Computed values

F$_{3}$Y (P$\bar{3}$c1) by r²SCAN → density 5.28 g/cm³, energy above competing phases 27 meV/atom, cohesive energy 6.15 eV/atom; vs measured: F3Y (Pnma): cohesive energy = 6.14 eV per atom (heats of formation); F3Y (orthorhombic F3Y type, Pnma): density = 5.069 g/cm³ (X-ray density, X-ray diffraction)
O$_{9}$Sc$_{4}$Sr$_{3}$ (R3) by r²SCAN → electronic permittivity by r2SCAN 4.01
AlBiO$_{6}$Te (P312) by AMSET without the carriers' screening of phonons (r2SCAN's bands fitted to HSE06's, with spin-orbit coupling) → share of polar phonons in the pure crystal's scattering of electrons at 900 K 97 %, ratio of the best axis's peak power factor with electrons at 900 K by AMSET to the worst axis's at that doping 1.6, peak power factor with electrons at 900 K by AMSET along the best axis 3.1 μW/(cm K²), conductivity with 10¹⁹ electrons per cm³ at 900 K by AMSET 4 S/cm, mobility with 10¹⁹ electrons per cm³ at 900 K by AMSET 3 cm²/(V s)
Ga$_{3}$Y$_{4}$Zn (Pmm2) by r²SCAN → volume 23.9 Å³/atom
Ag$_{2}$BeGeS$_{4}$ (I$\bar{4}$) by r²SCAN → net magnetic moment 0.00 μB/atom
LaN$_{2}$OTa (Fmmm) by HSE → theoretical least direct gap 1.68 eV; vs measured: LaN2OTa (alloy, Imma): band gap = 2.0 eV (optical measurement)
B$_{2}$Mg$_{3}$O$_{6}$ (Pnnm) by HSE → theoretical band gap 7.26 eV
CdHg$_{2}$Te$_{3}$ (Cc) by r²SCAN → volume 35.4 Å³/atom
Sc3AlO6 (R-3) by an independent-particle absorption spectrum (r2SCAN, shifted to HSE06's gap) → Abbe number 46.0, long-wave birefringence by independent particles 0.006, spread of the onset of absorption between polarisations 0.02 eV, long-wave refractive index by independent particles 1.92, electronic permittivity by independent particles 3.71, limiting solar efficiency of a film 50 nm thick 0.0 %
Ge$_{2}$InPt$_{7}$ (I4/mmm) by r²SCAN → volume 16.4 Å³/atom
Ga$_{4}$Y (Imma) by r²SCAN → volume 18.7 Å³/atom
NiO$_{6}$Ta$_{2}$ (P4$_{2}$/mnm) by r2SCAN+U, with HSE06's ε∞ → highest vibration at Γ, with the longitudinal shift 886 cm⁻¹
BaNi2(AsO4)2 (R-3) by Boltzmann equation in r2SCAN+U (remark: without scattering by spins) → ratio of the lattice thermal conductivity in r2SCAN+U at 300 K in the best direction to that in the worst 2.51, lattice thermal conductivity in r2SCAN+U at 300 K in the worst direction 1.85 W/(m K), mean lattice thermal conductivity at 300 K by the Boltzmann equation in r2SCAN+U 3.72 W/(m K)
HfPd$_{6}$Sc (P4/mmm) by r²SCAN → formation energy -0.90 eV/atom
Ag$_{4}$Se$_{5}$Te (I4/m) by r2SCAN, from the Fermi surface → mean plasma frequency 3.98 eV
Ag2MgSnS4 (P-42m) by r²SCAN → lattice thermal conductivity along a at 300 K by the Boltzmann equation in r2SCAN 1.27 W/(m K), lattice thermal conductivity along b at 300 K by the Boltzmann equation in r2SCAN 1.27 W/(m K), lattice thermal conductivity along c at 300 K by the Boltzmann equation in r2SCAN 0.80 W/(m K), free path beyond which half of the heat is carried at 300 K by the Boltzmann equation in r2SCAN 7.0 nm, mean lattice thermal conductivity with one isotope of each element at 300 K by the Boltzmann equation in r2SCAN 1.12 W/(m K), share of the heat-carrying phonons' scattering that is by four-phonon collisions at 300 K by the Boltzmann equation in r2SCAN 32.2 %